- HgCl [I4/mmm]: rev-vdW-DF2 mean atomic volume 27.9 Å³ per atom; vs experiment: volume = 27.35 Å³/atom (diffraction)
- Rb4Ge(P2Se6)2 [Pca21]: rVV10 unit-cell edge length a 14.239 Å, unit-cell edge length b 7.268 Å, unit-cell parameter c 24.499 Å; vs experiment: a = 14.188, b = 7.357, c = 24.291 Å (293 K, diffraction, on the paper's own axes)
- LaOBr [P4/nmm]: BEEF-vdW mean atomic volume 24.5 Å³ per atom; vs experiment: volume = 21.07 Å³/atom (diffraction)
- NiB [Cmcm]: r2SCAN meta-GGA enthalpy of formation -0.24 eV/atom; vs experiment: formation enthalpy = -46 kJ/mol (quoted from thermochemical reference data)
- cadmoselite (CdSe): revPBE highest phonon frequency as q → 0 including the nonanalytic term 185 cm-1; vs experiment: zone-centre LO phonon = 26.3 meV
- Ag3VO4 [C2/c]: revTPSS unit-cell edge length a 9.692 Å, unit-cell edge length b 5.052 Å, unit-cell parameter c 10.204 Å, unit cell parameter beta 114.89 deg; vs experiment: a = 10.176, b = 4.978, c = 10.214 Å (single crystal, 100 K, single-crystal X-ray diffraction, on the paper's own axes)
- LuAg2 [I4/mmm]: LAK enthalpy of formation -0.16 eV/atom
- hexagonal Mn5Si3 [P63/mcm]: AM05 magnetic moment per atom 0.04 μ_B/atom
- rock salt SrO: MS2 enthalpy of formation -2.77 eV/atom; vs experiment: formation enthalpy = -140.5 kcal/mol (298 K)
- NH4Cl [P-43m]: rev-vdW-DF2 mean atomic volume 9.3 Å³ per atom
- skutterudite IrAs3: vdW-DF-cx mean atomic volume 19.2 Å³ per atom; vs experiment: volume = 18.97 Å³/atom (diffraction)
- columbite MgNb2O6: HSE06+D3 mean atomic volume 11.0 Å³ per atom; vs experiment: volume = 11.31 Å³/atom (diffraction)